Computed values

revTPSS predicts that NiSi3Y (space group #65) has a ΔHf of -0.8 eV atom⁻¹.
BLYP gives hexagonal phosphorus(V) oxide (space group #161) a ΔHf of -1.9 eV atom⁻¹. In the lab, it shows a formation enthalpy of -2984 kJ/mol (hexagonal, single crystal, 298.15 K, relative to white phosphorus).
vdW-DF2 predicts that Na3Li(SO4)2·6H2O (space group #161) has a ΔHf of -1.4 eV atom⁻¹.
BLYP predicts that tetragonal potassium azide (space group #140) has a ΔHf of -0.1 eV atom⁻¹. As measured, KN3 (I4/mcm) has a formation enthalpy of -1.4 kJ/mol (298 K).
r2SCAN0 predicts that AsK3Se11Ta2 (space group #9) has a ΔHf of -0.9 eV atom⁻¹.
revTPSS gives chalcopyrite copper gallium selenide (space group #122) a ΔHf of -0.4 eV atom⁻¹. Experimentally, it has a formation enthalpy of -316.6 kJ/mol.
r2SCAN+rVV10, corrected for spin-orbit coupling predicts that PbPd3 (space group #221) has a ΔHf of -0.3 eV atom⁻¹. As measured, it has a formation enthalpy of -118 kJ/mol, or -0.307 eV per atom (give or take 0.032, by direct synthesis calorimetry).
rVV10 predicts that scheelite-type lead(II) molybdate has a ΔHf of -2.0 eV atom⁻¹. In the lab, it shows a formation enthalpy of -1051.9 kJ/mol, or -1.817 eV/atom (wulfenite, 298.15 K).
optB86b-vdW predicts that α-Mg3Bi2 (space group P-3m1) has a ΔHf of -0.2 eV atom⁻¹. In the lab, it shows a formation enthalpy of -150 kJ/mol (298 K, thermochemical tables).
DFT-r2SCAN gives iridium dioxide (space group #136) a ΔHf of -0.9 eV atom⁻¹. As measured, it has a formation enthalpy of -241.5 kJ/mol, or -0.8343 eV/atom (298 K).
r2SCAN+D3 gives L12 Pt3Sc (space group #221) a ΔHf of -1.1 eV atom⁻¹. As measured, it has a formation enthalpy of -380 kJ/mol.
DFT-HSE06 gives monazite-type strontium selenate a ΔHf of -1.7 eV atom⁻¹. Experiment gives SrSeO4 (P21/c) a formation enthalpy of -1143 kJ/mol (298 K).
rVV10 gives AlB2-type chromium diboride a ΔHf of -0.3 eV atom⁻¹. When it is measured, the formation enthalpy is -130 kJ/mol (298 K).
PBE+D3 gives B4C (space group Cm) a ΔHf of -0.1 eV atom⁻¹. In experiments on B4C (R-3m), the formation enthalpy is -17.1 kcal/mol (298 K).
r2SCAN, corrected for spin-orbit coupling predicts that AgBiP2S6 (space group #2) (remark: it relaxed far from the starting structure) has a ΔHf of -0.3 eV atom⁻¹.
revTPSS gives cubic barium difluoride (space group #225) a ΔHf of -3.9 eV atom⁻¹. Experiment gives it a formation enthalpy of -286.9 kcal/mol, or -4.147 eV/atom (single crystal, 298 K).
DFT-PBE predicts that rock-salt barium sulphide (space group #225) has a ΔHf of -2.1 eV atom⁻¹. Experiment gives BaS (Fm-3m) a formation enthalpy of -110 kcal/mol (298 K).
revPBE gives orthoferrite TmFeO3 a ΔHf of -2.3 eV atom⁻¹.
DFT-PBE gives Au2Zr (space group #139) a ΔHf of -0.6 eV atom⁻¹.
DFT-PBE predicts that triuranium silicide (space group #140) has a ΔHf of -0.3 eV atom⁻¹. In the lab, it shows a formation enthalpy of -22 kcal/mol (298 K).
DFT-r2SCAN gives Ba2ZnWO6 (space group Fm-3m) a ΔHf of -2.7 eV atom⁻¹.
vdW-DF2 predicts that Cu2RbS4V (space group #40) has a ΔHf of -0.9 eV atom⁻¹.
DFT-PBE gives Ba2B10O17 (space group P-1) (remark: it relaxed far from the starting structure) a ΔHf of -2.6 eV atom⁻¹.
SCAN predicts that arsenic(III) iodide (space group #148) (remark: it relaxed far from the starting structure) has a ΔHf of -0.2 eV atom⁻¹. As measured, it has a formation enthalpy of -13.7 kcal/mol (298 K).